Relaxed structures from a DFT study of interstitial Fe in Al2O3 (R-3c)

They can include metastable forms, forms that only their symmetry keeps from distorting, and reference structures, such as a clean host or a free molecule. Many lattices were held, and may come from another functional.

A supercell with the defect (32 Al, 1 Fe and 48 O atoms, charge +3, net moment 1 μB), relaxed in r2SCAN:
81
Lattice="-4.7539 -8.2341 0 -9.5079 0 0 -4.7539 -2.7447 -8.6536" pbc="T T T"
Al -14.179 -8.264 -8.406
Al -9.574 -8.288 -8.398
Al -11.886 -4.117 -8.41
Al -7.144 -4.031 -8.4
O -13.329 -9.624 -7.576
O -8.56 -9.591 -7.582
O -11.179 -8.347 -7.574
O -15.896 -8.233 -7.585
O -8.706 -6.814 -7.579
O -13.559 -6.736 -7.583
O -10.946 -5.5 -7.573
O -6.31 -5.53 -7.583
O -8.778 -4.255 -7.582
O -13.555 -4.238 -7.575
O -11.157 -2.606 -7.574
O -6.394 -2.613 -7.574
Al -11.885 -6.873 -6.734
Al -9.499 -2.738 -6.735
Al -4.763 -2.741 -6.734
Al -7.136 -6.861 -6.39
Al -16.66 -9.636 -6.219
Al -11.885 -9.606 -6.229
Al -14.227 -5.494 -6.222
Al -9.522 -5.46 -6.223
O -14.995 -9.688 -5.437
O -10.23 -9.723 -5.409
O -12.614 -8.117 -5.41
O -10.401 -6.873 -5.435
O -12.59 -5.618 -5.441
O -10.233 -3.979 -5.442
O -5.507 -4.027 -5.437
O -12.831 -2.758 -5.44
O -8.058 -2.747 -5.41
O -7.842 -8.157 -5.34
O -15.165 -6.83 -5.342
O -7.897 -5.601 -5.339
Al -11.884 -4.119 -4.722
Al -14.245 -8.238 -4.554
Al -9.521 -8.247 -4.553
Al -7.136 -4.099 -4.553
Al -11.88 -6.879 -4.1
Al -9.494 -2.732 -4.101
Al -4.771 -2.741 -4.1
Al -7.132 -6.86 -3.931
O -11.119 -5.377 -3.315
O -3.851 -4.149 -3.312
O -11.174 -2.822 -3.313
O -10.958 -8.232 -3.244
O -6.185 -8.221 -3.213
O -13.509 -6.952 -3.217
O -8.782 -7 -3.211
O -6.425 -5.361 -3.213
O -8.614 -4.105 -3.219
O -6.402 -2.862 -3.244
O -8.786 -1.255 -3.244
O -4.021 -1.291 -3.217
Al -9.493 -5.519 -2.431
Al -4.789 -5.485 -2.432
Al -7.131 -1.373 -2.424
Al -2.355 -1.343 -2.435
Al -11.88 -4.118 -2.263
Al -14.252 -8.238 -1.919
Al -9.517 -8.24 -1.919
Al -7.131 -4.106 -1.919
O -12.622 -8.366 -1.079
O -7.859 -8.372 -1.08
O -10.238 -6.723 -1.071
O -5.46 -6.74 -1.079
O -8.069 -5.478 -1.08
O -12.706 -5.449 -1.07
O -10.31 -4.164 -1.075
O -5.457 -4.243 -1.07
O -3.119 -2.746 -1.068
O -7.837 -2.632 -1.08
O -10.455 -1.387 -1.071
O -5.686 -1.355 -1.078
Al -11.871 -6.948 -0.253
Al -9.442 -2.691 -0.255
Al -7.13 -6.862 -0.244
Al -4.836 -2.715 -0.247
Fe -2.377 -4.117 0

A supercell with the defect (64 Al, 1 Fe and 96 O atoms, charge +3, net moment 1 μB), relaxed in r2SCAN:
161
Lattice="9.5079 -5.4894 -4.3268 0 10.9788 -4.3268 9.5079 5.4894 4.3268" pbc="T T T"
O 10.207 3.994 -7.572
O 7.862 5.608 -7.566
O 10.422 6.86 -7.569
Al 9.506 5.499 -6.719
Al 11.869 6.862 -6.252
Al 9.565 2.747 -6.206
Al 7.127 6.861 -6.24
O 8.606 1.4 -5.352
O 11.182 2.634 -5.409
O 8.764 4.205 -5.426
O 6.205 5.483 -5.416
O 10.963 5.478 -5.412
O 8.778 6.738 -5.405
O 13.556 6.729 -5.404
O 6.399 8.342 -5.406
O 11.166 8.34 -5.402
O 3.829 9.609 -5.402
O 8.59 9.592 -5.41
O 6.367 2.637 -5.349
Al 11.876 4.11 -4.561
Al 4.749 8.233 -4.574
Al 9.509 8.22 -4.572
Al 14.17 8.257 -4.569
Al 9.528 -0.007 -4.546
Al 7.128 4.138 -4.546
Al 9.506 -2.75 -4.079
Al 11.898 1.367 -4.081
Al 14.197 5.423 -4.076
Al 4.753 5.503 -4.081
Al 9.513 5.49 -4.079
Al 2.386 9.613 -4.093
Al 7.135 9.585 -4.108
Al 11.873 9.612 -4.093
Al 16.614 9.697 -4.079
Al 7.131 1.372 -3.916
O 7.854 -2.859 -3.251
O 12.623 2.861 -3.252
O 10.433 4.114 -3.252
O 3.096 5.383 -3.252
O 17.388 5.492 -3.264
O 15.064 6.9 -3.257
O 17.455 8.197 -3.262
O 7.896 11.086 -3.305
O 15.183 12.339 -3.252
O 12.615 -2.864 -3.237
O 10.237 -1.266 -3.248
O 8.061 -0.011 -3.219
O 12.815 -0.008 -3.248
O 5.467 1.258 -3.218
O 10.249 1.256 -3.245
O 7.864 2.869 -3.219
O 5.672 4.131 -3.244
O 15.215 4.126 -3.248
O 7.863 5.381 -3.248
O 12.604 5.376 -3.239
O 5.484 6.985 -3.248
O 10.24 6.968 -3.242
O 3.299 8.245 -3.242
O 8.057 8.24 -3.238
O 12.826 8.215 -3.243
O 5.498 9.518 -3.227
O 10.248 9.475 -3.245
O 14.984 9.465 -3.249
O 3.08 11.089 -3.245
O 12.604 11.085 -3.243
O 10.403 12.354 -3.23
Al 7.122 -1.393 -2.408
Al 11.884 -1.377 -2.413
Al 9.53 2.747 -2.409
Al 14.254 2.73 -2.401
Al 4.741 2.762 -2.408
Al 2.394 6.861 -2.401
Al 7.135 6.862 -2.414
Al 11.876 6.855 -2.392
Al 9.539 10.935 -2.447
Al 4.698 10.976 -2.448
Al 14.254 10.992 -2.4
Al 7.136 12.35 -2.264
Al 16.634 6.863 -2.063
Al 4.732 -0.003 -1.918
Al 9.522 -0.018 -1.919
Al 14.252 0.002 -1.934
Al 2.378 4.121 -1.913
Al 7.14 4.137 -1.919
Al 11.888 4.114 -1.913
Al 16.613 4.066 -1.876
Al 4.756 8.224 -1.934
Al 9.516 8.221 -1.926
Al 14.231 8.278 -1.88
Al 11.894 12.358 -1.935
O 13.336 -1.368 -1.087
O 6.398 -0.125 -1.108
O 11.157 -0.117 -1.076
O 15.905 -0.144 -1.083
O 4.013 1.488 -1.082
O 8.795 1.486 -1.109
O 13.532 1.477 -1.085
O 18.278 1.49 -1.085
O 10.969 2.743 -1.08
O 15.706 2.722 -1.081
O 1.447 2.752 -1.078
O 6.201 2.756 -1.108
O 4.025 4.01 -1.079
O 8.791 4.015 -1.083
O 13.542 4.003 -1.09
O 18.276 4.031 -1.099
O 1.647 5.609 -1.089
O 6.408 5.603 -1.076
O 11.167 5.605 -1.078
O 3.84 6.863 -1.084
O 8.587 6.874 -1.075
O 13.367 6.859 -1.097
O 6.4 8.115 -1.087
O 11.166 8.128 -1.084
O 4.056 9.729 -1.081
O 8.786 9.748 -1.078
O 13.522 9.738 -1.082
O 6.315 11.016 -1.065
O 10.944 10.997 -1.083
O 13.53 12.244 -1.084
O 8.706 12.312 -1.07
O 6.382 13.72 -1.063
O 11.166 13.836 -1.088
O 8.555 15.087 -1.079
O 15.924 5.568 -1.022
Al 7.132 1.372 -0.411
Al 9.573 13.789 -0.251
Al 2.364 1.377 -0.245
Al 11.888 1.368 -0.248
Al 16.638 1.383 -0.233
Al 4.756 5.494 -0.248
Al 9.519 5.498 -0.246
Al 14.244 5.475 -0.218
Al 7.156 9.516 -0.247
Al 11.897 9.601 -0.234
Fe 7.131 12.351 0
Al 14.251 2.736 0.246
Al 4.734 2.752 0.22
Al 9.526 2.759 0.218
Al 7.132 6.851 0.233
Al 11.882 6.865 0.248
Al 9.6 10.956 0.242
O 5.656 1.344 1.025
O 7.846 2.666 1.022
O 12.603 2.629 1.078
O 5.494 4.202 1.099
O 10.228 4.231 1.09
O 14.979 4.219 1.083
O 8.064 5.512 1.081
O 12.801 5.491 1.08
O 5.492 6.744 1.085
O 10.238 6.757 1.085
O 7.865 8.377 1.082
O 12.613 8.351 1.076
O 10.434 9.601 1.087
O 10.214 12.483 1.077
Al 11.882 4.12 1.913
Al 7.157 4.167 1.876
Al 9.518 8.232 1.934
Al 9.516 5.504 2.4
O 11.147 5.372 3.252

A supercell with the defect (32 Al, 1 Fe and 48 O atoms, charge +3, net moment 1 μB), relaxed in HSE06:
81
Lattice="-4.7509 -8.2288 0 -9.5018 0 0 -4.7509 -2.7429 -8.6486" pbc="T T T"
Al -14.171 -8.259 -8.398
Al -9.568 -8.282 -8.391
Al -11.878 -4.114 -8.404
Al -7.139 -4.03 -8.394
O -13.32 -9.618 -7.571
O -8.555 -9.586 -7.579
O -11.172 -8.342 -7.57
O -15.889 -8.221 -7.582
O -8.69 -6.813 -7.576
O -13.551 -6.731 -7.58
O -10.937 -5.498 -7.57
O -6.312 -5.533 -7.58
O -8.772 -4.254 -7.579
O -13.548 -4.237 -7.571
O -11.15 -2.604 -7.57
O -6.39 -2.611 -7.57
Al -11.877 -6.869 -6.732
Al -9.493 -2.737 -6.733
Al -4.76 -2.74 -6.732
Al -7.13 -6.857 -6.379
Al -16.649 -9.629 -6.216
Al -11.877 -9.6 -6.224
Al -14.219 -5.491 -6.218
Al -9.515 -5.457 -6.219
O -14.985 -9.682 -5.434
O -10.223 -9.718 -5.406
O -12.605 -8.112 -5.407
O -10.394 -6.87 -5.432
O -12.582 -5.615 -5.44
O -10.226 -3.977 -5.442
O -5.504 -4.025 -5.434
O -12.823 -2.757 -5.44
O -8.053 -2.746 -5.406
O -7.836 -8.153 -5.334
O -15.154 -6.825 -5.335
O -7.893 -5.599 -5.332
Al -11.876 -4.117 -4.727
Al -14.235 -8.234 -4.552
Al -9.515 -8.242 -4.551
Al -7.131 -4.097 -4.551
Al -11.872 -6.876 -4.098
Al -9.488 -2.73 -4.098
Al -4.768 -2.739 -4.097
Al -7.127 -6.856 -3.922
O -11.11 -5.374 -3.317
O -3.849 -4.148 -3.313
O -11.167 -2.819 -3.315
O -10.95 -8.227 -3.242
O -6.18 -8.216 -3.209
O -8.777 -6.996 -3.207
O -13.499 -6.947 -3.214
O -6.421 -5.357 -3.209
O -8.609 -4.103 -3.216
O -6.398 -2.861 -3.242
O -8.78 -1.255 -3.242
O -4.018 -1.291 -3.215
Al -9.488 -5.515 -2.43
Al -4.784 -5.482 -2.431
Al -7.126 -1.372 -2.424
Al -2.354 -1.343 -2.433
Al -11.873 -4.115 -2.269
Al -14.243 -8.233 -1.917
Al -9.511 -8.235 -1.916
Al -7.126 -4.104 -1.917
O -12.613 -8.361 -1.078
O -7.853 -8.369 -1.079
O -10.231 -6.718 -1.07
O -5.456 -6.735 -1.077
O -8.066 -5.475 -1.079
O -12.691 -5.439 -1.069
O -10.313 -4.16 -1.073
O -5.452 -4.241 -1.069
O -3.114 -2.752 -1.066
O -7.832 -2.63 -1.079
O -10.448 -1.387 -1.07
O -5.683 -1.354 -1.077
Al -11.864 -6.943 -0.255
Al -9.435 -2.69 -0.258
Al -4.832 -2.713 -0.25
Al -7.125 -6.858 -0.244
Fe -2.375 -4.115 0

A supercell with the defect (32 Al, 1 Fe and 48 O atoms, charge +3, net moment 1 μB), relaxed in PBEsol:
81
Lattice="-4.7727 -8.2666 0 -9.5455 0 0 -4.7727 -2.7555 -8.6721" pbc="T T T"
Al -14.237 -8.293 -8.425
Al -9.607 -8.321 -8.415
Al -11.933 -4.133 -8.423
Al -7.174 -4.051 -8.417
O -13.38 -9.661 -7.594
O -8.591 -9.63 -7.597
O -11.223 -8.383 -7.592
O -15.961 -8.262 -7.609
O -13.612 -6.76 -7.598
O -8.742 -6.839 -7.602
O -6.331 -5.556 -7.607
O -10.988 -5.522 -7.587
O -13.61 -4.256 -7.589
O -8.813 -4.274 -7.597
O -11.201 -2.614 -7.588
O -6.421 -2.622 -7.592
Al -11.931 -6.902 -6.752
Al -4.783 -2.752 -6.752
Al -9.535 -2.749 -6.753
Al -7.165 -6.888 -6.412
Al -16.727 -9.676 -6.228
Al -11.932 -9.644 -6.241
Al -14.281 -5.517 -6.231
Al -9.56 -5.48 -6.232
O -15.053 -9.726 -5.451
O -12.637 -5.644 -5.45
O -10.272 -3.991 -5.453
O -5.529 -4.043 -5.451
O -10.269 -9.765 -5.422
O -7.871 -8.189 -5.351
O -12.662 -8.148 -5.421
O -15.226 -6.856 -5.353
O -10.443 -6.902 -5.448
O -12.885 -2.77 -5.45
O -8.091 -2.758 -5.421
O -7.929 -5.626 -5.349
Al -11.931 -4.136 -4.734
Al -14.301 -8.27 -4.567
Al -9.559 -8.281 -4.566
Al -7.164 -4.116 -4.566
Al -11.926 -6.907 -4.106
Al -4.789 -2.753 -4.105
Al -9.532 -2.742 -4.107
Al -7.16 -6.887 -3.939
O -10.999 -8.265 -3.251
O -11.161 -5.397 -3.324
O -3.864 -4.167 -3.32
O -6.428 -2.875 -3.251
O -11.219 -2.834 -3.321
O -8.822 -1.258 -3.251
O -6.205 -8.253 -3.222
O -13.561 -6.98 -3.221
O -8.818 -7.032 -3.22
O -6.453 -5.379 -3.222
O -8.648 -4.121 -3.224
O -4.038 -1.297 -3.222
Al -9.53 -5.543 -2.44
Al -4.809 -5.506 -2.441
Al -7.159 -1.379 -2.431
Al -2.363 -1.347 -2.445
Al -11.925 -4.135 -2.261
Al -14.308 -8.271 -1.92
Al -9.555 -8.274 -1.919
Al -7.159 -4.121 -1.92
O -12.67 -8.401 -1.08
O -7.889 -8.409 -1.085
O -5.481 -6.767 -1.083
O -10.277 -6.749 -1.076
O -12.759 -5.467 -1.065
O -8.102 -5.501 -1.085
O -5.478 -4.263 -1.074
O -10.349 -4.184 -1.07
O -3.13 -2.761 -1.063
O -7.868 -2.64 -1.081
O -10.5 -1.393 -1.075
O -5.711 -1.362 -1.078
Al -11.916 -6.972 -0.255
Al -9.483 -2.702 -0.257
Al -7.158 -6.89 -0.249
Al -4.854 -2.73 -0.247
Fe -2.386 -4.134 0
